r²SCAN gives Na4C4P3N (space group Amm2) a volume of 21 Å³/atom.
HSE predicts that dolomite-type CdMgC2O6 (-3% [11-20] uniaxial strain) has a computed smallest direct gap of 6.533 eV.
GGA-PBEsol predicts that potassium trisulfide (space group Cmc21) (+1.6% [100] uniaxial strain) has a static dielectric constant of 8.
SevenNet-0 (machine-learned potential) gives Pt7Co (space group Fm-3m) ((001) plane strained biaxially by +2%) an energy relative to the unstrained cell of 4.450 meV/atom and a mean in-plane stress, positive in tension of 2.173 GPa.
GGA-PBEsol gives AlB2-type vanadium diboride ((0001) plane strained biaxially by -1.6%) a lowest optical phonon at the zone centre (negative if imaginary) of 501.1 cm⁻¹.
r²SCAN predicts that HfHgCuAgS4 (space group I-4) has a computed band gap of 0.8 eV.
SCAN predicts that potassium tetrachloroaurate (space group C2/c) (remark: doubtful: it includes the strain energy of another functional's geometry) has a formation energy of -1.1 eV/atom. In the lab, KAuCl4 (P21/c) shows a formation enthalpy of -609 kJ/mol, or -1.052 eV/atom (isoperibol solution calorimetry).
LDA predicts that ZnCuSn2O6 (space group R3) has a density of states within about 0.2 eV of the Fermi level of 0.442 states/eV per atom, a spin polarisation near the Fermi level of -99.50 % and a largest spin moment on one atom of 0.600 μB.
SevenNet-l3i5 (machine-learned potential) predicts that Nb6Ta (space group I4/mmm) has a volume of 18 Å³/atom.
SevenNet-0 (machine-learned potential) gives AuCs2As (space group Cmcm) (remark: without LO-TO splitting) a highest zone-center phonon frequency of 185 cm-1.
HSE gives Cu3IrGa8 (space group Pm-3m) (remark: without LO-TO splitting) a highest zone-center phonon frequency of 217 cm-1.
r2SCAN+rVV10 predicts that Ta2Nb3Pt (space group Cmmm) has a formation energy of -0.2 eV/atom.
SevenNet-0 (machine-learned potential) predicts that NiCo2FeMn (space group Fmm2) ((001) plane strained biaxially by +1.2%) (remark: doubtful: it relaxed to a cell whose proportions differ from the given one's by over 8%) has a volume of 11 Å³/atom.
CHGNet 0.3.0 (machine-learned potential) predicts that EuI3O9 (space group P21/c) has a bulk modulus of 25 GPa.
HSE predicts that Pb2Sn4S3Te3 (space group Pm) has a computed band gap of 0.3 eV.
GGA-PBEsol predicts that Sn3Ge6C (space group R3m) has a density of states within about 0.2 eV of the Fermi level of 0.247 states/eV per atom.